ZrWGe4 (space group P2), +1.5% biaxial strain in the (001) plane, other dimensions held | optB88-vdW | mean density of states in a window of roughly ±0.4 eV centred on E$_{F}$ 0.374 states/eV per atom
ordered GaP$_{0.5}$As$_{0.5}$ (space group P3m1), uniaxially strained by +1.6% along [0001] | PET-OMat-S+D3(BJ) (machine-learned potential) | elastic strain energy 2.610 meV/atom | σ$_{uniaxial}$ (tensile > 0) 2.393 GPa
Ca8Fe3Rh2 (space group Pm-3m) | DFT-PBE | formation energy per atom 0.29 eV/atom
orthorhombic sodium hydroxide, uniaxially strained by -1.5% along [100] | WC | conduction-band effective mass 0.49 m₀
ordered InAs$_{0.5}$Sb$_{0.5}$ (space group P$\bar{4}$m2) | DFT-PBE | average nearest-neighbor distance 2.740 angstrom | a-axis length 4.524 angstrom | unit-cell parameter c 6.385 angstrom | mean bond length between the In site and its 4 nearest neighbours 2.770 angstrom
ScInO3 (space group R3c), on the lattice of ScBiO3 | WC (remark: doubtful) | directionally averaged hole effective mass (harmonic mean) 0.935 m₀
ordered Cd$_{0.25}$Zn$_{0.75}$S$_{0.5}$Te$_{0.5}$ (space group Cmm2), -1% (010) biaxial strain | DFT-r2SCAN | atomic volume 25.0 Å³/atom
14H-silicon carbide (space group P3m1) | GFN1-xTB (tight binding) | atomic volume 11.3 Å³/atom [observed: volume = 10.35 Å³/atom (diffraction)]
ordered In$_{0.25}$Ga$_{0.75}$As$_{0.5}$Sb$_{0.5}$ (space group Amm2) | DFT-PBE | formation energy per atom -0.19 eV/atom
Sn$_{3}$Ge$_{8}$Si$_{3}$ (space group Cm), +2.25% uniaxial deformation along [001], cell otherwise fixed | GFN1-xTB (tight binding) | elastic strain energy 3.995 meV/atom | σ$_{uniaxial}$ (tensile > 0) 2.143 GPa
MoTi$_{2}$NbS$_{8}$ (space group P$\bar{6}$m2), uniaxially strained by +1.6% along [11$\bar{2}$0] | GFN1-xTB (tight binding) | mean density of states in a window of roughly ±0.4 eV centred on E$_{F}$ 0.630 states/eV per atom | elastic strain energy 1.573 meV/atom | σ$_{uniaxial}$ (tensile > 0) 1.690 GPa
Cs2LiBiBr6 (space group Fm-3m) | PBE0@PBE | computed E$_{gap}$ 4.38 eV
SnGe (space group F222), -2.4% biaxial strain in the (100) plane | DFT-PBEsol (remark: doubtful) | elastic strain energy 10.65 meV/atom
SnSi$_{5}$ (space group P3m1), using the GeSi$_{5}$ cell parameters | PET-OMAD-S (machine-learned potential) | G$_{VRH}$ 36.20 GPa | Hill-averaged Young's modulus 97.52 GPa | elastic stiffness constant C$_{11}$ 161.6 GPa | elastic stiffness constant C$_{12}$ 82.19 GPa | elastic stiffness constant C$_{13}$ 73.52 GPa | elastic stiffness constant C$_{33}$ 174.6 GPa
PdTiSi$_{2}$ (space group P2$_{1}$/m), (100)-plane biaxial strain: +2.4%, cell clamped out of plane | PBEsol+SOC | mean density of states in a window of roughly ±0.2 eV centred on E$_{F}$ 0.344 states/eV per atom
Cr$_{3}$Hf$_{2}$Si (space group P6$_{3}$/mmc) | DFT-PBE | atomic volume 14.8 Å³/atom
PtHf$_{3}$S$_{8}$ (space group R$\bar{3}$m) | DFT-PBE | directionally averaged hole effective mass (harmonic mean) 0.695 m₀ | G$_{VRH}$ 25.34 GPa | Hill-averaged Young's modulus 63.13 GPa | elastic stiffness constant C$_{11}$ 88.55 GPa | elastic stiffness constant C$_{12}$ 24.99 GPa
ordered RbSr$_{0.5}$Ca$_{0.5}$Br$_{3}$ (space group P2$_{1}$/c), using the Rb$_{2}$SrPbBr$_{6}$ cell parameters | r2SCANh | computed minimum direct band gap 5.686 eV
Mn$_{3}$VO$_{8}$ (space group R$\bar{3}$m), uniaxially strained by +2.25% along [11$\bar{2}$0] | PBE+D3(BJ) | atomic volume 11.0 Å³/atom
ordered MgGe$_{0.5}$Si$_{0.5}$N$_{2}$ (space group P2$_{1}$) | DFT (LDA) | atomic volume 11.0 Å³/atom
Cu$_{2}$O (dicopper oxide) (space group R$\bar{3}$m), uniaxially strained by +2.4% along [1$\bar{1}$00] | DFT-PBEsol | atomic volume 20.2 Å³/atom [observed: unstrained Cu2O (Pn-3m): volume = 12.97 Å³/atom (diffraction)]
CrMoO6, sheet, -0.5% biaxial strain in its plane | DFT (LDA) (remark: doubtful) | ionisation energy 8.72 eV
AsSbSeTe2, sheet | DFT (LDA) (remark: doubtful) | electron affinity 4.96 eV
Ga$_{2}$ZnNi (space group P$\bar{3}$m1) | AM05 | density of states at the Fermi level 0.494 states/eV per atom | ⟨v$_{F}$⟩ 8.132 10⁵ m/s
NbTi$_{4}$N$_{5}$ (space group R$\bar{3}$m), uniaxially strained by -0.75% along [11$\bar{2}$0] | DFT-PBE | mean density of states in a window of roughly ±0.2 eV centred on E$_{F}$ 0.407 states/eV per atom | elastic strain energy 0.710 meV/atom | σ$_{uniaxial}$ (tensile > 0) -3.090 GPa
cubic caesium lead iodide | PBE0 | computed minimum direct band gap 2.690 eV
NbZrPbSnO$_{6}$ (space group Imm2), uniaxially strained by -1.5% along [100] | DFT-r2SCAN | maximum first-shell bond length around tin 2.378 angstrom | average transverse strain 0.658 %
WO2 (space group P42/mnm), on the lattice of ZrO2 | PW91 | mean density of states in a window of roughly ±0.2 eV centred on E$_{F}$ 0.885 states/eV per atom
AlCoMnNb (space group F$\bar{4}$3m) | DFT-HSE06 | computed E$_{gap}$ 1.15 eV
TiAl$_{2}$SrO$_{6}$ (space group P4/mmm) | MACE-MPA-0 (machine-learned potential) | atomic volume 10.1 Å³/atom
Ga3AlSb4 (space group P3m1) | DFT-PBE (remark: doubtful) | elastic stiffness constant C$_{44}$ 21.14 GPa | Voigt-Reuss-Hill Poisson ratio ν$_{VRH}$ 0.269 | calculated Vickers hardness (empirical relation) 3.713 GPa | polycrystalline longitudinal sound velocity 3.953 km s⁻¹ | transverse elastic wave velocity in the polycrystal 2.221 km s⁻¹ | elastic Debye temperature θ$_{D}$ 236.5 K
TaMoN$_{2}$ (space group Pnnm) | DFT-PBE | D$_{calc}$ 12.09 g cm⁻³ | average nearest-neighbor distance 2.203 angstrom | a-axis length 4.961 angstrom | lattice parameter b 5.775 angstrom | unit-cell parameter c 2.924 angstrom | mean bond length between the Ta site and its 6 nearest neighbours 2.208 angstrom